{"compound": "trigonal cobalt diselenide", "space_group": "P-3m1, no. 164", "system": "isolated sheet, 2L", "method": "HSE06", "workfunction [eV]": 6.11}
{"compound": "AuCr4GaS8", "space_group": "F-43m", "system": "neutral Cr vacancy, 28-atom cell", "method": "PBEsol", "remark": "not the ground state", "DOS near E_F (about ±0.4 eV) [states/eV per atom]": 0.329, "electron spin polarization in an energy window around E_F [%]": 72.91, "net spin magnetic moment per cell [Bohr magnetons]": 17.94, "max. atomic spin moment m_s [Bohr magnetons]": 2.681}
{"compound": "ilmenite NiTiO3", "space_group": "R-3", "system": "(11-20) surface, 5.0 Å film", "method": "HSE06", "remark": "not the ground state", "conduction band minimum below the vacuum level [eV]": 3.97}
{"compound": "orthorhombic HfSnO4", "space_group": "Pmn21, no. 31", "system": "O-site N (next to 2 Hf and 1 Sn), with 12.5% nitrogen", "method": "HSE06@PBE", "calculated maximum gap around the Fermi energy [eV]": 2.017, "calculated HOMO-LUMO energy gap ΔE_HL [eV]": 2.017, "net spin magnetic moment per cell [Bohr magnetons]": 1, "max. atomic spin moment m_s [Bohr magnetons]": 0.287}
{"compound": "monoclinic Cd4ZnSeTe4 (010) surface", "space_group": "Cm, no. 8", "system": "8.9 Å thick film", "method": "MS0", "IP [eV]": 5.49}
{"compound": "tetragonal Ru2CuAl3 (100) surface", "space_group": "P4/nmm, no. 129", "system": "4.2 Å thick film", "method": "PBEsol", "workfunction [eV]": 4.62}
{"compound": "orthorhombic Ag2Ga2TeSe3", "space_group": "Fmm2, no. 42", "method": "PET-MAD-S 1.6 (machine-learned potential)", "incompressibility [GPa]": 50}
{"compound": "orthorhombic silver(I) tricyanomethanide", "space_group": "Ima2, no. 46", "system": "C-site B (site 3 of 3), 1/32 substitution", "method": "r2SCAN", "calculated maximum gap around the Fermi energy [eV]": 3.159, "calculated HOMO-LUMO energy gap ΔE_HL [eV]": 0.279}
{"compound": "γ-manganese(IV) oxide (001) surface", "space_group": "C2/m, no. 12", "system": "15.0 Å thick film", "method": "HISS", "remark": "not the ground state", "IP [eV]": 9.29}
{"compound": "CsCl-type cobalt monosilicide", "system": "Co-site Pd, 1/16 substitution", "method": "r2SCAN+rVV10", "DOS near E_F (about ±0.4 eV) [states/eV per atom]": 0.399, "electron spin polarization in an energy window around E_F [%]": -48.37, "max. atomic spin moment m_s [Bohr magnetons]": 1.001}
{"compound": "monoclinic Pd7Cu2", "space_group": "C2/m, no. 12", "method": "r2SCAN", "incompressibility [GPa]": 180}
{"compound": "orthorhombic Nb8Al", "space_group": "Fmmm, no. 69", "system": "Nb-site Zr (next to 2 Al and 12 Nb), with 12.5% zirconium", "method": "LDA (VWN)", "DOS near E_F (about ±0.4 eV) [states/eV per atom]": 1.125}
{"compound": "triclinic Be2SnSiSbAs3", "space_group": "P1, no. 1", "method": "PET-MAD-S 1.6 (machine-learned potential)", "v_t (polycrystal) [km s⁻¹]": 3.036, "Debye temperature Θ_D from the average sound velocity [K]": 357.6}
{"compound": "tetragonal Co3Pt5", "space_group": "P4/mmm, no. 123", "method": "LDA", "DOS near E_F (about ±0.4 eV) [states/eV per atom]": 1.188, "electron spin polarization in an energy window around E_F [%]": -44.31, "max. atomic spin moment m_s [Bohr magnetons]": 1.916}
{"compound": "RhAl3", "space_group": "P63/mmc", "system": "(0001) surface, 11.6 Å film", "method": "PBEsol", "surface energy per unit area [J m⁻²]": 1.59}
{"compound": "La6Ag5Al", "space_group": "Cmmm", "system": "(010) surface, 8.0 Å film", "method": "PBEsol", "workfunction [eV]": 3.08}
{"compound": "M-yttrium orthotantalate", "system": "Ta-site Ru, 1/4 substitution", "lab value": "undoped YTaO4 (C2/c): band gap 5.0 eV (transmittance)", "method": "optPBE-vdW", "remark": "doubtful", "calculated maximum gap around the Fermi energy [eV]": 0.970}
{"compound": "C40 tantalum digermanide (11-20) surface", "system": "4.1 Å thick film", "method": "LDA", "workfunction [eV]": 4.77}
{"compound": "rhombohedral Ba3W2O9", "space_group": "R-3m, no. 166", "method": "HSE06", "calculated maximum gap around the Fermi energy [eV]": 4.213, "calculated HOMO-LUMO energy gap ΔE_HL [eV]": 4.213}
{"compound": "triclinic CaTl2HgF6", "space_group": "P1, no. 1", "system": "neutral missing F atom (site 5 of 6), 30-atom simulation cell", "method": "DD-r2SCANH", "remark": "doubtful", "calculated maximum gap around the Fermi energy [eV]": 2.607}
{"compound": "orthorhombic Sb2SeTe2", "space_group": "Pnma, no. 62", "system": "neutral Se self-interstitial, 40-atom simulation cell", "method": "PBEsol", "greatest distance moved by any host atom [angstrom]": 1.441}
{"compound": "rhombohedral uranyl dichloride", "space_group": "R-3m, no. 166", "method": "MS2", "calculated energy gap [eV]": 2.38}
{"compound": "hexagonal SmMn6Ge6", "space_group": "P6/mmm, no. 191", "system": "Ge-site Al (site 2 of 3), 1/18 substitution", "method": "PET-OMat-S (machine-learned potential)", "ΔE_sub [eV]": -0.13}
{"compound": "hexagonal Sc5Si3", "space_group": "P63/mcm, no. 193", "system": "Sc-site Gd (8-fold site), 1/20 substitution", "method": "HSE06", "DOS near E_F (about ±0.4 eV) [states/eV per atom]": 0.421, "electron spin polarization in an energy window around E_F [%]": 5.79, "net spin magnetic moment per cell [Bohr magnetons]": 8.397, "max. atomic spin moment m_s [Bohr magnetons]": 7.253}
{"compound": "tetragonal Mg2CdZn2Te5 (100) surface", "space_group": "I-4m2, no. 119", "system": "4.4 Å thick film", "method": "PBEsol", "IP [eV]": 5.51}
{"compound": "hexagonal MgIn2As2", "space_group": "P63/mmc, no. 194", "method": "PBEsol", "incompressibility [GPa]": 53}
{"compound": "monoclinic germanium carbide", "space_group": "P2/m, no. 10", "system": "neutral O interstitial, 32-atom simulation cell", "method": "HSE12s", "calculated maximum gap around the Fermi energy [eV]": 0.568, "calculated HOMO-LUMO energy gap ΔE_HL [eV]": 0.568}
{"compound": "BaZnO2", "space_group": "Pna21", "lab value": "BaZnO2 (P3121): volume 17.00 Å³/atom (diffraction)", "method": "r2SCAN", "cell volume per atom [Å³/atom]": 17.1}
{"compound": "tetragonal Pt4Zn3Ga (100) surface", "space_group": "I4/mmm, no. 139", "system": "4.0 Å thick film", "method": "r2SCAN", "workfunction [eV]": 4.87}
{"compound": "Sn5Ge7Si4", "space_group": "P3m1", "system": "Al substituting for Sn (next to 3 Si and 1 Sn), 1 in 15", "method": "r2SCAN+rVV10", "remark": "doubtful", "ΔE_sub [eV]": -0.21}
{"compound": "monoclinic SiSSe", "space_group": "C2/m, no. 12", "system": "S-site As, with 25% arsenic", "method": "HSE06+D3", "lattice parameter a [angstrom]": 11.77, "b [angstrom]": 5.745, "lattice parameter c [angstrom]": 5.522, "average nearest-neighbor distance at the 2-coordinate dopant site [angstrom]": 2.347, "ΔV_atom/V_atom [%]": 1.143}
{"compound": "cubic MgNi2Sb (110) surface", "space_group": "Fm-3m, no. 225", "system": "4.3 Å thick film", "method": "HSE06", "remark": "doubtful", "DOS near E_F (about ±0.2 eV) [states/eV per atom]": 0.340}